Computed values

Within PBE+D3(BJ), hexagonal SnMoS4 (tin molybdenum sulfide) (P-6m2, #187) is found to have a cell volume per atom of 19.4 Å³/atom.
trigonal SnSi4C3Ge2 (P3m1, #156) (pressure: 2.5 GPa) was studied in GFN1-xTB (tight binding), where its cell volume per atom equals 15.7 Å³/atom.
Within PET-MAD-S 1.6 (machine-learned potential), monoclinic Ga4Al2P5As (Cm, #8) is found to have a cell volume per atom of 20.8 Å³/atom.
CrPdCuAs (I41/amd) was studied in DFT-PBE, where its cell volume per atom equals 14.6 Å³/atom.
rhombohedral GeBi2Te4 (R-3m, #166) (ε_biax = -2% in the (0001) plane) was studied in DFT (LDA), where its cell volume per atom equals 30.0 Å³/atom. Experimentally, unstrained GeBi2Te4 (R-3m) has a volume of 29.61 Å³/atom (diffraction).
trigonal Hf2S3Se (P3m1, #156) was studied in PBE+D3(BJ), where its cell volume per atom equals 22.2 Å³/atom.
Within GFN1-xTB (tight binding), trigonal In2AlGaN4 (indium aluminum gallium nitride) (P3m1, #156) ([11-20] axis strained uniaxially by -1.6%) is found to have a cell volume per atom of 14.8 Å³/atom.
Within DFT-PBE, Pb2SnTiO6 (P4mm) is found to have a cell volume per atom of 13.8 Å³/atom.
hexagonal In2ScLaO6 (indium scandium lanthanum oxide) (P-6m2, #187) was studied in MACE-MPA-0 (machine-learned potential), where its cell volume per atom equals 15.1 Å³/atom.
Within DFT-r2SCAN, tetragonal GeSb2Se2Te2 (I-4m2, #119) (pressure: 4 GPa) is found to have a cell volume per atom of 26.6 Å³/atom.
Within PET-OMat-S (machine-learned potential), trigonal InAlN2 (indium aluminum nitride) (P3m1, #156) (ε_biax = +2% in the (0001) plane) is found to have a cell volume per atom of 13.6 Å³/atom.
Within PBE+D3, rhombohedral Mg (R-3m, #166) is found to have a cell volume per atom of 22.8 Å³/atom. Experimentally, Mg (P63/mmc) has a volume of 23.79 Å³/atom (diffraction).
Ir was studied in r2SCAN+rVV10, where its cell volume per atom equals 14.2 Å³/atom. When it is measured, the volume is 14.15 Å³/atom (diffraction).
Within DFT-PBE, diamond (C) is found to have a cell volume per atom of 5.7 Å³/atom. As measured, it has a volume of 5.67 Å³/atom (diffraction).
Within SevenNet-l3i5 (machine-learned potential), orthorhombic intermetallic CoCu2Al (Cmmm, #65) is found to have a cell volume per atom of 12.2 Å³/atom.
Within PBE+U, V4Fe2O9F3 (P1) is found to have a cell volume per atom of 11.1 Å³/atom.